Simulation summary

At the DD-RSH-CAM level, tetragonal LaAgMo$_{2}$O$_{8}$ [I$\bar{4}$] ((001) biaxial strain, ε = -1.5%) shows a calculated minimum direct band gap of 5.417 eV.
According to r2SCANh, PbCdSe2 [R-3m] (+1% uniaxial strain along [0001]) has a calculated minimum direct band gap of 1.559 eV.
Measurements on LaCuO3 (P4/mmm) find a volume of 11.59 Å³/atom (diffraction). According to hybrid DFT (HSE06), orthorhombic LaCuO$_{3}$ [Ama2] has an atomic volume of 14 A^3/atom.
At the hybrid DFT (HSE06) level, rhombohedral LiAg$_{3}$TiSeS$_{3}$ [R3m] (remark: doubtful: it includes the strain energy of another functional's geometry) shows a formation energy referenced to the P$\bar{4}$3m phases of LiAg$_{3}$TiSe$_{4}$ and LiAg$_{3}$TiS$_{4}$ of 0.015 meV atom⁻¹.
According to PET-OMat-S (machine-learned potential), monoclinic LiLaCoCu [C2] has a highest zone-center phonon frequency of the computed cell of 309.3 cm⁻¹.
According to DFT (r2SCAN), hexagonal ZrVC$_{2}$ [P6$_{3}$/mmc] has a density ρ of 6.362 g cm⁻³, an average nearest-neighbor distance of 1.933 Å, a unit-cell parameter a of 3.276 Å, a c of 9.332 Å and a mean bond length between the Zr site and its 6 nearest neighbours of 2.427 Å.
When Ag2PS3 (P212121) is measured, the volume is 20.21 Å³/atom (diffraction). At the HSEsol level, orthorhombic Ag$_{2}$PS$_{3}$ [Imm2] shows an atomic volume of 21 A^3/atom.
According to DFT (LDA), NaInO2 [R-3m] (remark: doubtful: it includes the strain energy of another functional's geometry) has a formation enthalpy of -1.9 eV per atom.
At the DFT (r2SCAN) level, tetragonal SrPdP [I4$_{1}$md] (uniaxial strain ∥ [100]: -0.5%) shows a lowest zone-center optical phonon frequency (negative if imaginary) of 101.5 cm⁻¹.
According to DFT-PBEsol, V3Zn [Pm-3n] (on the lattice of V3Au) (remark: without LO-TO splitting) has a highest phonon wavenumber at q = 0 (without LO–TO splitting) of 231 cm⁻¹.
According to hybrid DFT (HSE06), Ti3AuN2 [P63/mmc] has a N(E) within ~0.4 eV of E$_{F}$ of 0.427 states/eV per atom.
When FePt (P4/mmm) is measured, the ordered moment is 2.8 μB (for Fe, by neutron diffraction, on a bulk sample). At the DFT-PBEsol level, L10 FePt shows a N(E) within ~0.4 eV of E$_{F}$ of 0.777 states/eV per atom, a spin polarization near the Fermi level of -28.12 % and a largest local magnetic moment (spin contribution) of 2.878 μB.
At the hybrid DFT (HSE06) level, cubic Nb$_{6}$MoSn [Pm$\bar{3}$] shows a lowest zone-center optical phonon frequency (negative if imaginary) of 116.3 cm⁻¹.
At the r2SCAN+rVV10 level, Y2AlInI8 [P-1] shows a calculated minimum direct band gap of 0.953 eV.
At the DFT (LDA) level, Au4CuSn3 [Pmm2] (remark: doubtful: it relaxed to a cell whose proportions differ from the given one's by over 8%) shows an atomic volume of 20 A^3/atom.
At the MACE-MPA-0 (machine-learned potential) level, Pb4SnTe5 [R-3m] (-1% biaxial strain in the (0001) plane) shows a lowest zone-center optical phonon frequency (negative if imaginary) of 29.19 cm⁻¹.